{"compound": "GaN", "system": "Fe atom occupying a Ga lattice site (FeGa), charge 0, spin 5/2, about C3v symmetry, nucleus: Ga with 4 N at 1.95 to 1.96 Å, 5.18 Å from the atom with the most spin", "method": "DD-PBE0 on HSE06 geometries", "quadrupole coupling eQVzz/h of ⁶⁹Ga [MHz]": 2.10, "net spin on the atom (in its Voronoi cell) [electrons]": 0.000}
{"compound": "O vacancy near the interface of orthorhombic Hf0.5Zr0.5O2(100) on amorphous SiO2", "system": "5.7 Å into the orthorhombic Hf0.5Zr0.5O2 from interface 2, at a site bonded to 2 Hf + 1 Zr", "method": "r²SCAN", "remark": "one site in one model; the defect moves or rebonds away from this site; the same calculation in HSE06 missed its lab check", "transition level above valence band of orthorhombic Hf0.5Zr0.5O2 (+2/0) [eV]": 3.82}
{"compound": "freestanding Hf0.5Zr0.5O2 membrane with (100) faces and 6 cation layers, derived from the polar oIII polymorph (Pca2_1)", "system": "polar axis c, Hf and Zr in alternate planes, with 1 × (3 O replaced by 2 N) on each face per 26 Å² cell", "method": "HSE06 on r2SCAN+rVV10 geometries", "remark": "not checked against measurements; the k-mesh can miss a band edge", "ionisation energy (polarization's positive face) [eV]": 6.88, "ionisation energy (polarization's negative face) [eV]": 7.15, "electron affinity (polarization's positive face) [eV]": 2.98, "electron affinity (polarization's negative face) [eV]": 3.25, "calculated band gap (counting any surface states) [eV]": 3.89}
{"compound": "orthorhombic PRu2", "space_group": "Pnma, no. 62", "system": "axes b < a < c", "method": "r²SCAN", "lattice constant a [Å]": 5.852, "lattice constant b [Å]": 3.861, "lattice constant c [Å]": 6.978, "experiment": "a = 5.902, b = 3.859, c = 6.896 Å (diffraction, on the paper's own axes)"}